Within DFT (PBEsol), a neutral vacancy on the niobium sublattice (site 2 of 4) in orthorhombic HfTaNb$_4$N$_6$ (Amm2) (24-atom supercell, referenced to the pure elements) is found to have a defect formation energy of 1.86 eV.
Within hybrid DFT (HSE06), a neutral vacancy on the oxygen sublattice (site 4 of 8) in monoclinic MgZn$_7$O$_8$ (Pm) (32-site supercell) is found to have a calculated maximum gap around the Fermi energy of 2.018 eV and a calculated energy separation between the highest filled and lowest empty states of 2.018 eV.
tetragonal Co$_2$ZnSn (P4/mmm) was studied in DFT (PBEsol), where its magnetic moment equals 0.08 μ_B/atom.
Within DFT (PBEsol), ScGa3N4 (Pm-3m) is found to have a mass per unit volume of 6.465 g/cm3, a mean nearest-neighbor separation of 2.151 angstrom, a cell parameter a of 4.303 angstrom, an average distance between Sc and its 6 nearest neighbours of 2.151 angstrom and an average distance between Ga and its 6 nearest neighbours of 2.151 angstrom.
a (001)-oriented orthorhombic LaLuO$_3$ surface (Pnma) (11.6 Å thick) was studied in MACE-MPA-0 (machine-learned potential), where its surface energy per unit area equals 1.19 J m-2.
Within DFT (PBEsol), the (0001) surface of trigonal Te (P3121) (9.9 Å film) is found to have a mean nearest-neighbor separation of 2.797 angstrom, a film thickness (nucleus to nucleus) of 7.291 angstrom and a shortest interatomic contact of 2.723 angstrom.
monoclinic Ti$_2$SiGe (C2/m) was studied in DFT (PBE), where its cell parameter a equals 8.443 angstrom, its b-axis lattice constant equals 3.669 angstrom, its unit-cell parameter c equals 4.465 angstrom, its mass per unit volume equals 5.274 g/cm3, its mean nearest-neighbor separation equals 2.626 angstrom and its interaxial angle β in the conventional cell equals 116.6 degrees.
A nanosheet of monoclinic Hf$_3$TiS$_8$ (P2/m) (1-layer slab) was studied in PET-MAD-S 1.6+D3(BJ) (machine-learned potential), where its ΔE$_f$ equals -1.73 eV per atom.
A neutral vacancy on the gallium sublattice (site 1 of 2) in trigonal GaAlN$_2$ (P3m1) (32-atom supercell, referenced to the pure elements) was studied in DFT (LDA) (remark: doubtful: it includes the strain energy of another functional's geometry), where its defect formation energy equals 7.97 eV.
Within DFT (PBE), rhombohedral ScSbSe$_2$Te (R3m) is found to have a hole eff. mass (directional harmonic avg.) of 0.550 m_e.
Within revPBE+D3(BJ), a (001)-oriented Ge surface (4.3 Å film with H-terminated surfaces) is found to have an E$_{vac}$ − E$_{CBM}$ of 3.01 eV.
WMoS2Se2 (P3m1) was studied in PBE+D3(BJ), where its calculated maximum gap around the Fermi energy equals 0.714 eV and its calculated energy separation between the highest filled and lowest empty states equals 0.714 eV. Experimentally, WMoS2Se2 (alloy, P63/mmc) has an optical gap of 1.74 eV (nanostructure, UV-Vis absorbance).
The (100) surface of LaNi2B2C (I4/mmm) (7.6 Å film) was studied in DFT (PBE), where its density of states within about 0.2 eV of the Fermi energy equals 0.396 states/eV per atom.
a (110)-oriented full-Heusler FeCo$_2$Ge surface (8.0 Å thick) was studied in DFT (PBEsol), where its density of states within about 0.2 eV of the Fermi energy equals 0.588 states/eV per atom, its spin polarization around the Fermi energy equals -16.09 % and its maximum site-projected spin moment equals 2.884 μB.
Within DFT (PBE), an arsenic dopant on a silicon site (14-fold site) in monoclinic ZrTiGe$_2$Si$_2$ (C2) (1 out of 12) (remark: doubtful: it includes the strain energy of another functional's geometry) is found to have a substitution energy E$_{sub}$ of -0.32 eV.
Within DFT (PBE), an iron dopant on a nickel site in cubic MoNiSi (F$\bar{4}$3m) (1 out of 8) is found to have a cell parameter a of 5.586 angstrom, an average bond length at the dopant site (8 nearest neighbors) of 2.394 angstrom and a relative change in mean atomic volume of -0.964 %.
Within DFT (LDA), TiMo3Fe8 (P3m1) is found to have a ΔE$_f$ of -0.23 eV per atom.
a (100)-oriented gamma-TiCu surface (10.9 Å thick) was studied in PET-MAD-S 1.6 (machine-learned potential), where its surface energy per unit area equals 2.33 J m-2.
A neutral titanium antisite on the molybdenum site in trigonal TiMoN (P3m1) (27-site supercell) was studied in DFT (PBEsol), where its density of states within about 0.4 eV of the Fermi energy equals 0.444 states/eV per atom.
Pb3CdTe4 (R-3m) was studied in DFT (PBEsol) (remark: doubtful: the gap is so narrow that the bands may be inverted), where its hole eff. mass (directional harmonic avg.) equals 0.229 m_e.
A thin film exposing the (110) face of BaTe (approximately 10 Å thick, with Sr on the outermost Ba sites) was studied in PW91, where its ionization energy equals 4.37 eV.
A neutral zirconium self-interstitial in alpha-Zr (P6$_3$/mmc) (36-site supercell) was studied in DFT (LDA), where its density of states within about 0.4 eV of the Fermi energy equals 1.132 states/eV per atom.
A substitutional antimony dopant in rhombohedral Si (R$\bar{3}$m) (1-in-32 doping, with -2.4% equibiaxial strain parallel to (111)) was studied in DFT (PBE), where its substitution energy E$_{sub}$ equals 1.27 eV.
A thin film exposing the (001) face of NiCu$_6$ (t$_{film}$ ≈ 8 Å, surface ∥ parent {311}_cubic) was studied in DFT (PBEsol), where its cell parameter a equals 2.510 angstrom, its b-axis lattice constant equals 8.320 angstrom, its mean nearest-neighbor separation equals 2.469 angstrom and its vertical height h between the lowest and highest atoms equals 6.286 angstrom.